Calculated properties

## KCN4HO5 (Cc), neutral vacancy on the nitrogen sublattice (V_N) (site 3 of 4), 24-atom cell
vdW-DF2 results
theoretical largest gap near E_F: 1.379 eV
theoretical gap between the highest occupied and lowest unoccupied levels: 1.023 eV

## BaO8Cl2 (Fddd), neutral interstitial oxygen (O_i), 44-atom cell
DFT (PBEsol) results
theoretical largest gap near E_F: 3.136 eV
theoretical gap between the highest occupied and lowest unoccupied levels: 3.136 eV

## Mg2ZnWO6 (R3), silver incorporated on the magnesium sublattice (Ag_Mg) (site 2 of 2), 1 in 8
HSE06 hybrid DFT results
theoretical largest gap near E_F: 2.931 eV
theoretical gap between the highest occupied and lowest unoccupied levels: 0.000 eV
total magnetic moment per cell: 1 μ_B
largest atomic spin magnetic moment: 0.467 μ_B

## CrGaB2O6 (R-3), neutral vacancy on the boron sublattice (V_B), 40-atom cell
mBEEF results
theoretical largest gap near E_F: 1.776 eV
theoretical gap between the highest occupied and lowest unoccupied levels: 0.528 eV

## monoclinic NaOH (P21/m), neutral vacancy on the oxygen sublattice (V_O), 24-atom cell
r2SCAN meta-GGA results
theoretical largest gap near E_F: 4.051 eV
theoretical gap between the highest occupied and lowest unoccupied levels: 4.051 eV

## La2Y2Lu2O9 (P-3m1), zirconium incorporated on the yttrium sublattice (Zr_Y), 1 in 6
HSE06 hybrid DFT results
theoretical largest gap near E_F: 3.703 eV
theoretical gap between the highest occupied and lowest unoccupied levels: 1.181 eV
total magnetic moment per cell: 1 μ_B
largest atomic spin magnetic moment: 0.051 μ_B

## Cd6ZnS4Se3 (R3m), P substituting for S (site 3 of 4), 1 in 12
r2SCAN meta-GGA results
theoretical largest gap near E_F: 1.037 eV
theoretical gap between the highest occupied and lowest unoccupied levels: 0.000 eV

## Ba4Bi2O (P21/m)
HSE06 hybrid DFT results
theoretical largest gap near E_F: 0.949 eV
theoretical gap between the highest occupied and lowest unoccupied levels: 0.949 eV

## famatinite-type InGa3P4 (I-42m), neutral P-on-Ga antisite (site 1 of 2), 32-atom cell
HSE06 hybrid DFT results
theoretical largest gap near E_F: 0.699 eV
theoretical gap between the highest occupied and lowest unoccupied levels: 0.000 eV
total magnetic moment per cell: 0.000 μ_B
largest atomic spin magnetic moment: 0.000 μ_B

## Mg2HgZn2S5 (Cm)
N12 results
theoretical largest gap near E_F: 1.482 eV
theoretical gap between the highest occupied and lowest unoccupied levels: 1.482 eV

## NbVI6 (P-31m), neutral interstitial argon (Ar_i), 24-atom cell
HSE06+D3(BJ) results
theoretical largest gap near E_F: 0.856 eV
theoretical gap between the highest occupied and lowest unoccupied levels: 0.856 eV
total magnetic moment per cell: 6 μ_B
largest atomic spin magnetic moment: 2.628 μ_B

## K2Li2ThS4 (C2/m)
r2SCAN meta-GGA results
theoretical largest gap near E_F: 3.050 eV
theoretical gap between the highest occupied and lowest unoccupied levels: 3.050 eV

## Rb3K3Pd3SiC5 (P3), far pair
DFT-LDA results
theoretical largest gap near E_F: 0.893 eV
theoretical gap between the highest occupied and lowest unoccupied levels: 0.893 eV

## LaCuHf2N4 (Cmcm)
r2SCAN50 results
theoretical largest gap near E_F: 3.258 eV
theoretical gap between the highest occupied and lowest unoccupied levels: 3.258 eV

## KYRuH6 (F-43m)
HSE06 hybrid DFT results
theoretical largest gap near E_F: 3.692 eV
theoretical gap between the highest occupied and lowest unoccupied levels: 3.692 eV

## InNbO4 (P2/c)
DD-r2SCANH results
theoretical largest gap near E_F: 5.550 eV
theoretical gap between the highest occupied and lowest unoccupied levels: 5.550 eV

## B5N2PAs2 (Cm)
GW (G₀W₀@r2SCAN) results
theoretical largest gap near E_F: 1.468 eV
theoretical gap between the highest occupied and lowest unoccupied levels: 1.468 eV

## Ge4SSe3 (Pm)
TASK results
theoretical largest gap near E_F: 1.503 eV
theoretical gap between the highest occupied and lowest unoccupied levels: 1.503 eV
experiment: GeS0.25Se0.75 (alloy, Pnma): band gap 1.27 eV (nanostructure, diffuse reflectance)

## Zn2GeSiN4 (I-4), indium incorporated on the germanium sublattice (In_Ge), 1 in 4
HSE06 hybrid DFT results
theoretical largest gap near E_F: 2.831 eV
theoretical gap between the highest occupied and lowest unoccupied levels: 0.000 eV
total magnetic moment per cell: 1 μ_B
largest atomic spin magnetic moment: 0.167 μ_B

## In4GaAs4Sb (Imm2), neutral vacancy on the arsenic sublattice (V_As) (site 2 of 4), 30-atom cell
HSE06 hybrid DFT results
theoretical largest gap near E_F: 0.285 eV
theoretical gap between the highest occupied and lowest unoccupied levels: 0.000 eV

## Ga4PAs2Sb (P-4m2), N substituting for As, 1 in 8
revM11 results
theoretical largest gap near E_F: 4.668 eV
theoretical gap between the highest occupied and lowest unoccupied levels: 4.668 eV

## In7Te10 (R32), Cu substituting for In (site 3 of 3), 1 in 14
HSE06 hybrid DFT results
theoretical largest gap near E_F: 1.737 eV
theoretical gap between the highest occupied and lowest unoccupied levels: 1.737 eV

## CdSiP2 (I-42d), neutral vacancy on the phosphorus sublattice (V_P), 40-atom cell
r2SCAN meta-GGA results
theoretical largest gap near E_F: 0.715 eV
theoretical gap between the highest occupied and lowest unoccupied levels: 0.000 eV
experiment: undoped CdSiP2 (I-42d): band gap 2.2 eV

## Tl2PtCl4Br2 (I4/mmm)
DD-PBE0 results
theoretical largest gap near E_F: 2.854 eV
theoretical gap between the highest occupied and lowest unoccupied levels: 2.854 eV